CsKMoOF₅ in Imm2, #44, (010) in-plane biaxial strain of +2% by HSEsol -> max. atomic spin moment ms 0.900 Bohr magnetons
magnesium copper oxide Mg₄CuO₅ in I4/m, #87 by hybrid DFT (HSE06) -> max. atomic spin moment ms 0.771 Bohr magnetons
cesium rubidium iron fluoride Cs₂RbFeF₆ in I4/m, #87, ↑↓↑↓ spin stacking of (101) planes by DFT (r2SCAN) -> max. atomic spin moment ms 4.264 Bohr magnetons
chromium bromide CrBr₂ in C2/m, #12 by PBEsol+SOC -> max. atomic spin moment ms 3.717 Bohr magnetons, max. abs. orbital moment on a single atom 0.006 Bohr magnetons
barium lanthanum ruthenium oxide Ba₂LaRuO₆ in R3̄, #148, [11̄00] axis strained uniaxially by +1.6% by DFT (PBEsol) -> max. atomic spin moment ms 1.498 Bohr magnetons, strain energy 0.755 meV atom⁻¹, uniaxial stress σ (positive in tension) 1.466 GPa; vs measured: unstrained Ba2LaRuO6 (P-1): ordered moment 1.96 μB (powder, for Ru, neutron diffraction)
rubidium lithium vanadium oxide RbLi₆VO₆ in R3̄m, #166 by PBE+U -> max. atomic spin moment ms 0.000 Bohr magnetons
C₃₀H₁₅IN₉ in P1, #1, at 3 GPa by r2SCAN+D3(BJ) (remark: doubtful: the cell isn't fully relaxed) -> max. atomic spin moment ms 0.084 Bohr magnetons
perovskite RbUO₃ by LDA+U -> max. atomic spin moment ms 1.070 Bohr magnetons; vs measured: ordered moment 0.2 μB (for U, roughly, at a low temperature, by neutron diffraction, on a powder)
lithium rhenium bromide Li₂ReBr₆ in P3̄1m, #162 by DFT-LDA (remark: not the ground state) -> max. atomic spin moment ms 1.809 Bohr magnetons, polycrystalline shear modulus in the Voigt-Reuss-Hill approximation 11.60 GPa, VRH-averaged elastic modulus E 29.50 GPa, C11 51.13 GPa, C12 13.94 GPa, C13 8.57 GPa
Li3CeSb2 in P-3m1, +3.6% shear strain between [11-20] and [1-100] by B1WC -> max. atomic spin moment ms 0.986 Bohr magnetons
A-type Tb₂O₃, (0001) in-plane biaxial strain of -1% by hybrid DFT (HSE06) -> max. atomic spin moment ms 5.886 Bohr magnetons
SrRuCoO6 in P312 by hybrid DFT (HSE06) -> max. atomic spin moment ms 0.789 Bohr magnetons
potassium barium iridium oxide K₂BaIrO₄ in I4̄m2, #119 by PBEsol+SOC -> max. atomic spin moment ms 1.395 Bohr magnetons, max. abs. orbital moment on a single atom 0.076 Bohr magnetons
O in P42/mnm, at 4 GPa by TPSS -> max. atomic spin moment ms 0.804 Bohr magnetons
cobalt aluminum silicide Co₂AlSi in Fm3̄m, #225, ↑↓↑↓ spin stacking of (001) planes by DFT (PBEsol) -> max. atomic spin moment ms 0.000 Bohr magnetons, ΔE vs. the FM-initialized calculation 15.09 meV per Co atom
magnesium vanadium oxide MgV₂O₅ in Cmcm, #63, [001] axis strained uniaxially by +1.2% by vdW-DF-cx -> max. atomic spin moment ms 0.990 Bohr magnetons
potassium cadmium chromium bromide KCdCrBr₆ in P312, #149 by hybrid DFT (HSE06) -> max. atomic spin moment ms 3.021 Bohr magnetons
lead molybdenum fluoride PbMoF₆ in P312, #149 by hybrid DFT (HSE06) -> max. atomic spin moment ms 1.732 Bohr magnetons
Cs2CoH4 in I4/mmm by DFT (r2SCAN) -> max. atomic spin moment ms 0.973 Bohr magnetons
Tl2MnSnTe4 in I-42m, +2% biaxial strain in the (001) plane, other dimensions held by BLYP -> max. atomic spin moment ms 4.506 Bohr magnetons
intermetallic CoPt₄Fe₃ in I4/mmm, #139 by hybrid DFT (HSE06) (remark: not the ground state) -> max. atomic spin moment ms 3.659 Bohr magnetons
lithium barium chromium oxide Li₂BaCrO₄ in I4̄2m, #121, ↑↓↑↓ spin order by hybrid DFT (HSE06) -> max. atomic spin moment ms 1.865 Bohr magnetons, total energy with respect to the solution started from parallel spins -0.442 meV per Cr atom
nickel tungsten oxide NiWO₄ in P2/c, #13, +2% (010) biaxial strain, out-of-plane dimension fixed by DFT (r2SCAN) -> max. atomic spin moment ms 1.683 Bohr magnetons, median photon energy hν for optical transitions 5.725 eV, strain energy 9.710 meV atom⁻¹, mean in-plane normal stress in the tension-positive convention 7.436 GPa; vs measured: unstrained NiWO4 (P2/c): ordered moment 2.25 μB (single crystal, for Ni, single-crystal neutron diffraction)
C₁₆H₂₈CuN₂O₂ in C2/c, #15, -2.25% (100) biaxial strain, out-of-plane dimension fixed by vdW-DF-cx -> max. atomic spin moment ms 0.497 Bohr magnetons
lithium chromium fluoride Li₂CrF₄ in C2/m, #12 by DFT (PBEsol) -> max. atomic spin moment ms 3.564 Bohr magnetons
vanadium copper oxide VCuO₂ in P6₃/mmc, #194, cell parameters taken from ScCuO₂ by TM -> max. atomic spin moment ms 1.831 Bohr magnetons
cadmium molybdenum fluoride CdMoF₆ in R3̄, #148, (0001) in-plane biaxial strain of -1.6% by r2SCAN+rVV10 -> max. atomic spin moment ms 1.276 Bohr magnetons, strain energy 0.850 meV atom⁻¹, mean in-plane normal stress in the tension-positive convention -0.662 GPa
rhodium cobalt silicide Rh₄CoSi₂ in R3̄m, #166, ↑↑ spin arrangement by r2SCAN+SOC -> max. atomic spin moment ms 2.127 Bohr magnetons, max. abs. orbital moment on a single atom 0.125 Bohr magnetons
CrVO4-type PVO₄ in Cmcm, #63, ↑↓↑↓ spin order by HSE03 -> max. atomic spin moment ms 1.867 Bohr magnetons; vs measured: PVO4 (Cmcm): ordered moment 0.8 μB (for V, 2 K, neutron powder diffraction)
LiFeHfSnO₆ in R3, #146 by DFT-LDA (remark: not the ground state) -> max. atomic spin moment ms 3.756 Bohr magnetons
Sr₂La₂NiW₂O₁₂ in R3̄m, #166, at 20 GPa by hybrid DFT (HSE06) -> max. atomic spin moment ms 1.667 Bohr magnetons; vs measured: Sr2La2NiW2O12 (R-3) at ambient pressure: ordered moment 1.84 μB (for Ni, 1.7 K, neutron powder diffraction)
V3PO7 in R3m, spins parallel by DFT (PBEsol) -> max. atomic spin moment ms 1.879 Bohr magnetons